Simulation summary

Formula & Symmetry & Case & Method & Result & expt. \\
\hline
RhCu4Al5 & P4/mmm & - & LAK & density of states within about 0.2 eV of the Fermi level 0.309 states/eV per atom & - \\
RuNiGaMg & No. 47 & - & DFT-PBEsol & density of states within about 0.2 eV of the Fermi level 0.477 states/eV per atom; mean Fermi velocity 4.234 10⁵ m/s; shear modulus (Hill average) 85.12 GPa; Young's modulus (Hill average) 216.7 GPa; Drude plasma energy (mean over directions) 4.789 eV; resistivity times mean free path, ρλ (mean over directions) 12.57 10⁻¹⁶ Ω m² & - \\
BaIn$_{2}$Ga$_{2}$ & No. 139 & - & DFT-PBEsol & density of states within about 0.2 eV of the Fermi level 0.244 states/eV per atom & - \\
WOF$_{3}$ & No. 63 & ε$_{biax}$ = +1.6% in the (100) plane & optB88-vdW & density of states within about 0.2 eV of the Fermi level 0.877 states/eV per atom; energy relative to the unstrained cell 8.449 meV/atom; mean in-plane stress, positive in tension 6.337 GPa & - \\
Mn$_{3}$Ir & No. 221 & - & MN12-SX & density of states within about 0.2 eV of the Fermi level 0.301 states/eV per atom; spin polarisation near the Fermi level -37.20 %; largest spin moment on one atom 4.217 μB & ordered moment 2.6 μB (L12 (AuCu3 type), for Mn) \\
L10 NiFe & - & strained +1.2% in shear between [001] and [100] & DFT-r2SCAN & density of states within about 0.2 eV of the Fermi level 0.628 states/eV per atom; mean Fermi velocity 4.886 10⁵ m/s; spin polarisation near the Fermi level -53.00 %; largest spin moment on one atom 2.964 μB; energy relative to the unstrained cell 0.574 meV/atom; shear stress 1.408 GPa & unstrained Fe0.5Ni0.5 (alloy, Fm-3m): ordered moment 2.6 μB (for Fe, neutron diffraction and magnetometry) \\
orthorhombic copper germanium selenide & No. 44 & ε$_{biax}$ = +0.5% in the (010) plane & TM & density of states within about 0.2 eV of the Fermi level 0.146 states/eV per atom & - \\
AgTaWMo & Pm & - & DFT-PBEsol & density of states within about 0.2 eV of the Fermi level 0.806 states/eV per atom; mean Fermi velocity 3.434 10⁵ m/s; shear modulus (Hill average) 56.44 GPa; Young's modulus (Hill average) 155.7 GPa; Drude plasma energy (mean over directions) 4.615 eV; resistivity times mean free path, ρλ (mean over directions) 10.18 10⁻¹⁶ Ω m² & - \\
Fe$_{6}$SnGe & No. 123 & - & HISS & density of states within about 0.2 eV of the Fermi level 0.282 states/eV per atom; spin polarisation near the Fermi level -28.97 %; largest spin moment on one atom 3.251 μB & - \\
VPd3Se4 & P-43m & on the lattice of VNi3Se4 & mBEEF & density of states within about 0.2 eV of the Fermi level 1.001 states/eV per atom & - \\
Zr$_{2}$TiSi$_{6}$ & No. 21 & - & DFT-r2SCAN & density of states within about 0.2 eV of the Fermi level 0.406 states/eV per atom & - \\
Pt (platinum) & - & under uniaxial strain of +3% in the [001] direction, other dimensions fixed & DFT-PBEsol & density of states within about 0.2 eV of the Fermi level 1.851 states/eV per atom; mean Fermi velocity 4.163 10⁵ m/s; Drude plasma energy (mean over directions) 8.630 eV; Drude plasma energy (in the basal plane) 8.647 eV; Drude plasma energy (along c) 8.595 eV; resistivity times mean free path, ρλ (mean over directions) 3.546 10⁻¹⁶ Ω m² & unstrained Pt (Fm-3m): plasma energy 5.15 eV (Drude fit by eye to infrared optical constants), plasma energy 6.6 eV (300 K, infrared Drude fit), plasma energy 5.1 eV \\